Calculated properties

crystal & space group & system & method & remark & result & expt. \\
\hline
Ga$_2$InAlSb$_4$ & P3m1 & superlattice with 2/2 periodicity & GGA-PBE & - & mean atomic volume 31.7 Å³/atom & - \\
trigonal NiCuIn & P3m1 & - & GGA-PBEsol & - & near-Fermi-level density of states (DOS, window half-width ≈ 0.4 eV) 0.633 states/eV per atom & - \\
monoclinic RbAgY$_2$F$_8$ & P2/m & superlattice period 1 + 1 & GGA-PBEsol & - & mass per unit volume 4.660 g/cc; average nearest-neighbor distance ⟨d$_{NN}$⟩ 2.274 Å; a-axis lattice constant 6.836 Å; lattice constant b 3.949 Å; c 7.300 Å; angle β between the conventional lattice vectors a and c 109.0 deg & - \\
orthorhombic AlGaPAs & Pmm2 & superlattice period 1 + 1 & PBE+D3 & - & harmonic mean of the directional hole effective masses 0.218 m_e & - \\
monoclinic HfTiCN & C2/m & superlattice period 1 + 1 & GGA-PBE & - & mean atomic volume 11.1 Å³/atom & - \\
WSe$_2$ & - & atomically thin sheet, 2L, parallel, top-layer Se over bottom-layer W & HSE & doubtful & conduction band minimum below the vacuum level 3.50 eV & - \\
triclinic Ge$_2$SnSiO$_8$ & P1 & superlattice period 2 + 2 & GGA-PBEsol & - & mass per unit volume 3.712 g/cc; average nearest-neighbor distance ⟨d$_{NN}$⟩ 1.730 Å; a-axis lattice constant 5.005 Å; lattice constant b 7.345 Å; c 10.22 Å; mean interatomic distance between silicon and its 4 nearest neighbouring atoms 1.631 Å & - \\
monoclinic Ti$_2$Zr$_2$SiGe & C2/m & superlattice period 2 + 2 & GGA-PBEsol & - & near-Fermi-level density of states (DOS, window half-width ≈ 0.4 eV) 1.131 states/eV per atom & - \\
SnPtSe2S2 & P2/m & 4 + 4 superlattice & rev-vdW-DF2 & - & electron band mass 0.33 m_e & - \\
MgCu2-type ZrV$_2$ & - & - & GGA-PBEsol & - & mean atomic volume 15.9 Å³/atom & volume = 17.01 Å³/atom (diffraction) \\
HfSiO4 & P21/c & - & SevenNet-l3i5+D3(BJ) (machine-learned potential) & - & E$_{form}$ -3.04 eV/atom & HfSiO4 (hafnon (zircon structure), I41/amd): formation enthalpy = -2050.6 kJ/mol (298 K, drop solution calorimetry) \\
α-MnSO$_4$ & - & - & LDA+U & - & highest spin moment of any atom 4.651 μ_B & ordered moment = 4.8 μB (for Mn, 4.2 K, neutron powder diffraction) \\